{"compound": "Ti₂FeIr₂CoAl₂", "space_group": "P4̄m2, No. 115", "method": "DFT (r2SCAN)", "DOS within ~0.2 eV of EF [states/eV per atom]": 0.143, "spin polarization near the Fermi level [%]": 94.22, "maximum local spin moment [μB]": 1.303}
{"compound": "Mo₃Se₂S₂", "space_group": "C2/m, No. 12", "system": "lattice parameters set to Bi₃Se₂S₂ values", "method": "DFT (r2SCAN)", "average nearest-neighbour interatomic distance [angstrom]": 2.624, "mean bond length between the Mo site and its 6 nearest neighbours [angstrom]": 2.898}
{"compound": "Pt₂Ni₃Pb₄", "space_group": "P3m1, No. 156", "system": "-2.25% biaxial strain parallel to (0001)", "method": "r2SCAN+SOC", "DOS within ~0.2 eV of EF [states/eV per atom]": 0.504, "E_strained − E_unstrained [meV atom⁻¹]": 13.01, "direction-averaged in-plane stress σip (positive for tension) [GPa]": -4.959}
{"compound": "CsPbInCl6", "space_group": "P312", "system": "+0.75% biaxial strain in the (0001) plane", "method": "hybrid DFT (HSE06)", "atomic volume [Å3/atom]": 38}
{"compound": "Na₂LaScTe₄", "space_group": "P2/m, No. 10", "method": "DFT (PBEsol)", "polycrystalline transverse sound velocity [km/s]": 1.900, "ΘD (elastic) [K]": 200.3}
{"compound": "COS", "space_group": "R3m, No. 160", "method": "rVV10", "average electron effective mass [m₀]": 1.43}
{"compound": "LuSF", "space_group": "P4/nmm, No. 129", "method": "B3PW91", "calculated bandgap [eV]": 2.8}
{"compound": "CaPbTeO6", "space_group": "P312", "method": "MACE-MPA-0 (machine-learned potential)", "enthalpy of formation [eV atom⁻¹]": -1.7}
{"compound": "D03 Mn₃Si", "system": "+0.5% uniaxial deformation along [111]", "method": "v2-sregTM", "calculated bandgap [eV]": 0.0, "expt.": "unstrained Mn3Si (Fm-3m): band gap = 0 eV (metallic, no gap)"}
{"compound": "BaNiPdP₄", "space_group": "I4̄m2, No. 119", "system": "-1.5% uniaxial deformation along [100]", "method": "DFT (r2SCAN)", "atomic volume [Å3/atom]": 19}
{"compound": "BaSrMnVO6", "space_group": "F-43m", "method": "TM", "remark": "doubtful", "atomic volume [Å3/atom]": 12}
{"compound": "TiNb₃Ga₄", "space_group": "Pmm2, No. 25", "system": "+2% biaxial strain parallel to (001)", "method": "DFT (PBEsol)", "atomic volume [Å3/atom]": 17}
{"compound": "Hg2Zn3Se2STe2", "space_group": "P1", "system": "Cm order with 46% unlike pairs", "method": "DFT (PBEsol)", "a [angstrom]": 4.185, "unit cell dimension b [angstrom]": 7.287, "c-axis lattice parameter [angstrom]": 9.393, "crystal density [g/cc]": 6.604, "average nearest-neighbour interatomic distance [angstrom]": 2.482}
{"compound": "Zr₆CN₅", "space_group": "C2/m, No. 12", "system": "-1% uniaxial deformation along [010]", "method": "DFT (r2SCAN)", "a [angstrom]": 5.656, "unit cell dimension b [angstrom]": 9.682, "c-axis lattice parameter [angstrom]": 5.661, "crystal density [g/cc]": 7.149, "average nearest-neighbour interatomic distance [angstrom]": 2.283, "minimum distance from Zr to its nearest neighbors [angstrom]": 2.273}
{"compound": "Ti3Pd2PtIn3", "space_group": "P-62m", "system": "+1.2% uniaxial strain along [0001]", "method": "HISS", "remark": "doubtful", "E_strained − E_unstrained [meV atom⁻¹]": 0.762, "uniaxial stress (tension positive) [GPa]": 1.270}
{"compound": "SrPbPI", "space_group": "Pmm2", "method": "hybrid DFT (HSE06)", "strong optical absorption onset E_onset at 10 μm⁻¹ [eV]": 2.064, "power reflection coefficient at 589 nm [%]": 29.28, "real refractive index (589 nm)": 3.242, "imaginary part of the refractive index at 589 nm": 0.585, "real refractive index (193 nm)": 1.400, "imaginary part of the refractive index at 193 nm": 1.389}
{"compound": "Au₂CdGeTe₄", "space_group": "I4̄2m, No. 121", "method": "DFT-LDA", "DOS within ~0.2 eV of EF [states/eV per atom]": 0.146}
{"compound": "Ga₂BiO₅", "space_group": "C2/c, No. 15", "method": "MACE-MPA-0 (machine-learned potential)", "lowest zone-center optical phonon frequency (negative if imaginary) [cm⁻¹]": -114.9}
{"compound": "Nb2O5", "space_group": "P-1", "method": "GLLB-SC", "average electron effective mass [m₀]": 1.23, "expt.": "Nb2O5 (phase not stated): electron mass = 3 m_e (density-of-states)"}
{"compound": "YOCl", "space_group": "Pmmn, No. 59", "method": "HSE06+D3", "average electron effective mass [m₀]": 0.88}
{"compound": "MnWS2Se2", "space_group": "P-3m1", "method": "hybrid DFT (HSE06)", "maximum local spin moment [μB]": 3.509}
{"compound": "Rb₂I₃BrF₂", "space_group": "Cmcm, No. 63", "system": "Amm2 ordering, 50% unlike pairs", "method": "hybrid DFT (HSE06)", "calculated bandgap [eV]": 2.3}
{"compound": "RbCdCO₃H", "space_group": "P6̄m2, No. 187", "method": "DFT (PBEsol)", "lowest zone-center optical phonon frequency (negative if imaginary) [cm⁻¹]": -229.8}
{"compound": "CuV2O6", "space_group": "P-1", "system": "+1% uniaxial strain along [001]", "method": "DFT (r2SCAN)", "remark": "doubtful", "average electron effective mass [m₀]": 3.58}
{"compound": "Nb7Mo", "space_group": "P4/mmm", "method": "DFT-LDA", "atomic volume [Å3/atom]": 17}
{"compound": "Fe₅Co₅PtNi", "space_group": "Imm2, No. 44", "system": "-1% biaxial strain parallel to (001)", "method": "EAM (force field)", "E_strained − E_unstrained [meV atom⁻¹]": 1.011, "direction-averaged in-plane stress σip (positive for tension) [GPa]": -1.410}
{"compound": "C₆H₂Cl₂O₄", "space_group": "P2₁/c, No. 14", "system": "under 3 GPa pressure", "method": "rVV10", "average electron effective mass [m₀]": 2.71}
{"compound": "r-BN", "system": "under 6 GPa pressure", "method": "DFT (r2SCAN)", "calculated bandgap [eV]": 4.4, "expt.": "BN (3-layer polytype, R3m) at ambient pressure: optical gap = 5.95 eV (8 K, micro-photoluminescence)"}
{"compound": "C₂₆H₈Br₂F₁₄N₂O₄", "space_group": "P1̄, No. 2", "system": "under 0.5 GPa pressure", "method": "HSE06+D3", "remark": "doubtful", "average electron effective mass [m₀]": 2.06}
{"compound": "MgCoAu₂B", "space_group": "P4/mmm, No. 123", "method": "DFT (PBEsol)", "lowest zone-center optical phonon frequency (negative if imaginary) [cm⁻¹]": -55.71}
{"compound": "ZrFe₂B₄", "space_group": "Immm, No. 71", "method": "BEEF-vdW", "calculated bandgap [eV]": 0.0}
{"compound": "AlIn2N2P", "space_group": "P3m1", "method": "r2SCAN-L", "atomic volume [Å3/atom]": 17}